We ran DFT-r2SCAN on Zr2AuP (R-3m) and found that its E_form is -1.0 eV/atom.
When YFe2 (I41/amd) is calculated with DFT-r2SCAN, the Y 4d projected DOS at the Fermi level (states/eV per Y atom) is 0.51 and the Fe 3d projected DOS at the Fermi level (states/eV per Fe atom) is 0.62.
When C12H18 (R-3) is calculated with r2SCAN+rVV10, the effective mass of holes in the a–b plane is 1.5 mₑ and the effective mass of holes in the c direction is 1.8 mₑ.
We ran DFT-r2SCAN on Eu2TeF2 (I4/mmm) and found that its conduction-band effective mass parallel to the ab plane is 0.45 mₑ and its conduction-band effective mass along c is 0.77 mₑ.
We ran DFT-r2SCAN on Sc3MgCu2 (P4/mmm) and found that its absolute value of the nuclear quadrupole coupling constant of copper is 1.68 MHz and its highest pure quadrupole resonance frequency of copper is 0.841 MHz.
We ran r2SCAN + spin-orbit coupling on TaFe3 (Fm-3m) and found that its spin contribution to the magnetization is 1.31 T.
When Y5Ru2Te2 (Cmce) is calculated with r2SCAN+rVV10, the mean Bader basin volume V_Bader of Y is 17.1 Å3, the mean Bader basin volume V_Bader of Ru is 32.4 Å3 and the mean Bader basin volume V_Bader of Te is 41.2 Å3.
When Ba8Ga2Ge (C2/m) is calculated with DFT-r2SCAN, the elastic constant C11 is 22.6 GPa, the elastic constant C12 is 10.2 GPa, the elastic constant C13 is 8.9 GPa, the elastic constant C22 is 30.4 GPa, the elastic constant C23 is 9.3 GPa and the elastic constant C33 is 25.9 GPa.
We ran DFT-r2SCAN on Y3Rh7Cu2 (R-3m) and found that its interband ε2 at 3 eV is 15 and its interband ε2 at 5 eV is 5.9.
When Ta2NiP (P21/m) is calculated with DFT-r2SCAN, the mean atomic volume is 14 Å³ per atom.
When KPbYBr6 (P-31c) is calculated with r2SCAN+rVV10, the mean Bader charge on potassium atoms is 0.86 e, the mean Bader charge on lead atoms is 1.22 e, the mean Bader charge on yttrium atoms is 2.10 e and the mean Bader charge on bromine atoms is -0.70 e.
We ran DFT-r2SCAN on AgSnSeF (P4/nmm) and found that its mean Bader basin volume V_Bader of Ag is 18.4 Å3, its mean Bader basin volume V_Bader of Sn is 20.2 Å3, its mean Bader basin volume V_Bader of Se is 26.2 Å3 and its mean Bader basin volume V_Bader of F is 13.2 Å3.
When CaMnO2 (Pmmn) is calculated with r2SCAN+U, the largest sphere-integrated spin magnetic moment is 4.25 μ_B.
When Sr2CoSi2O7 (P-421m) is measured, the ordered moment is 2.86 μB (single crystal, for Co, 2.3 K, single-crystal neutron diffraction). When åkermanite-type Sr2CoSi2O7 is calculated with DFT-HSE06, the max. abs. magnetic moment per Co atom (within atomic spheres) is 2.52 μ_B.
We ran DFT-r2SCAN on BaMg3Ir (Pm-3m) and found that its density of states at the Fermi level is 0.55 per eV per atom.
When Sc6TiS8 (Fm-3m) is calculated with DFT-r2SCAN, the magnetic moment is 0.0 μ_B/atom.